Al2AsSb (space group P3m1) (+2% uniaxial strain along [1-100]) was studied in LDA, where its lowest optical phonon at the zone centre (negative if imaginary) equals 39.90 cm⁻¹.

Within PBE, NbTaSe5 (space group I4mm, tetragonal) is found to have a volume of 40 Å³ per atom.

D03 GaFe3 (space group Fm-3m, cubic) (magnetic moments reversed on every other (110) plane) was studied in vdW-DF-cx, where its magnetic moment equals 0.0 μB per atom.

Within revPBE, CrGa2O4 (space group Fd-3m) (remark: not the ground state; doubtful: it includes the strain energy of another functional's geometry) is found to have a formation energy of -1.5 eV per atom.

Ti (space group P6/mmm, hexagonal) (+1.6% isotropic strain within the (11-20) plane) was studied in LDA (remark: without LO-TO splitting), where its highest zone-center phonon equals 218 cm⁻¹.

Within HSE06, Mg3CdF8 (space group C2/m) is found to have a computed smallest direct gap of 7.583 eV.

PtBaSb (space group P-6m2, hexagonal) was studied in PBEsol, where its density of states within about 0.2 eV of the Fermi level equals 0.660 states/eV per atom.

Within r2SCAN, YF3 (space group Pnma, orthorhombic) is found to have a computed band gap of 8.4 eV.

Within PET-MAD-S 1.6+D3(BJ) (machine-learned potential), Cu2In2S3Se (space group C2) is found to have a shear modulus (Hill average) of 22.72 GPa, a Young's modulus (Hill average) of 61.47 GPa, a Poisson's ratio (Hill average) of 0.353, a longitudinal speed of sound in a polycrystal of 4.425 km/s, a transverse speed of sound in a polycrystal of 2.109 km/s and an elastic Debye temperature of 253.6 K.

Within PET-OMAD-S (machine-learned potential), Li6MgCl8 (space group Fm-3m) (-0.75% biaxial strain in the (110) plane) is found to have an energy relative to the unstrained cell of 0.374 meV/atom and a mean in-plane stress, positive in tension of -0.466 GPa.

Within rev-vdW-DF2, SnPb2SeTe2 (space group P3m1) is found to have an electron effective mass of 0.12 electron masses.

Within PBE, RuAsP (space group Pmn21, orthorhombic) is found to have a computed smallest direct gap of 0.866 eV.

SnSi3 (space group P-4m2, tetragonal) (+1.5% isotropic strain within the (001) plane) was studied in GFN1-xTB (tight binding), where its energy relative to the unstrained cell equals 3.152 meV/atom and its mean in-plane stress, positive in tension equals 1.375 GPa.

AuO2 (space group Fmmm, orthorhombic) (initial space group Fmmm, variant 1) was studied in optB88-vdW, where its formation energy equals 0.3 eV per atom.

Mn2SeTe (space group P2/m, monoclinic) (under uniaxial strain of -1.5% in the [001] direction) was studied in PBEsol, where its magnetic moment equals 0.0 μB per atom.

Within HSE06@PBE, Al3GaN4 (space group Cm, monoclinic) (-2.25% isotropic strain within the (001) plane) is found to have a computed smallest direct gap of 5.054 eV. Experimentally, Al3GaN4 (alloy, P63mc) has a band gap of 5.2 eV (film, doped, 295 K, photoluminescence).

Y2Ba3O6 (space group I4/mmm, tetragonal) was studied in PBEsol, where its computed smallest direct gap equals 2.683 eV.

Within PET-OMat-S (machine-learned potential), VSnGe2 (space group P-4m2, tetragonal) is found to have a lowest optical phonon at the zone centre (negative if imaginary) of -31.65 cm⁻¹.

Within rev-vdW-DF2, ScGe2SbTe5 (space group P3m1) (at 6 GPa) is found to have a computed band gap of 0.0 eV.

ilmenite-type MgGeO3 was studied in HSE03, where its computed band gap equals 5.8 eV. In experiments on MgGeO3 (Pbca), the optical gap is 5.68 eV (polycrystal, 295 K, diffuse reflectance).

Within PBEsol, Ni3Pd3CoMn (space group P-4m2, tetragonal) (+3% isotropic strain within the (100) plane) is found to have a density of states within about 0.2 eV of the Fermi level of 1.153 states/eV per atom, a spin polarisation near the Fermi level of -63.63 %, a largest spin moment on one atom of 3.532 μB, an energy relative to the unstrained cell of 11.73 meV/atom and a mean in-plane stress, positive in tension of 4.710 GPa.

AlGaBP3 (space group P3m1, trigonal) was studied in PBE, where its density equals 3.127 g/cm³, its mean distance to the nearest neighbour equals 2.182 Å, its lattice constant a equals 3.652 Å, its lattice constant c equals 18.43 Å and its mean distance from the P site to its first shell of neighbours equals 2.248 Å.

Within PET-OMat-S (machine-learned potential), Al3CuCo (space group I4mm, tetragonal) (remark: without LO-TO splitting) is found to have a highest zone-center phonon of 319 cm⁻¹.

Within PBE, Ru2AgNi (space group P4mm, tetragonal) (with the lattice vectors of NiAgCu2) is found to have a mean distance to the nearest neighbour of 2.553 Å and a mean distance from the Ru site to its 12 nearest neighbours of 2.647 Å.

Within LDA, GaAlAsSb (space group R3m) is found to have an elastic constant C44 of 32.53 GPa.

MgO (space group P42/mnm) was studied in LDA, where its computed smallest direct gap equals 3.381 eV. Measurements on MgO (Fm-3m) find a band gap of 7.8 eV.

NbTaSe8 (space group P422, tetragonal) was studied in LDA, where its formation energy equals -0.6 eV per atom.

AlScN2 (space group P4/mmm, tetragonal) was studied in r2SCANh, where its computed smallest direct gap equals 1.807 eV.

CuCl (space group F-43m, cubic) (with the lattice vectors of CuBr) was studied in PBE (remark: doubtful: the gap is so narrow that the bands may be inverted), where its electron effective mass equals 0.19 electron masses. In the lab, unstrained CuCl (zinc blende, F-43m) shows an electron mass of 0.42 m_e.

Within SCAN, Li6PBi (space group P-6m2, hexagonal) (+1.5% equibiaxial strain in (0001), other strain components zero) is found to have a computed band gap of 0.6 eV.

VNb3C3Si (space group P3m1, trigonal) (under uniaxial strain of -3% in the [1-100] direction) was studied in r2SCAN+rVV10, where its computed band gap equals 0.0 eV.

AlBAsSb (space group R3m, rhombohedral) was studied in LDA, where its density of states within about 0.2 eV of the Fermi level equals 0.342 states/eV per atom and its mean Fermi velocity equals 9.001 10⁵ m/s.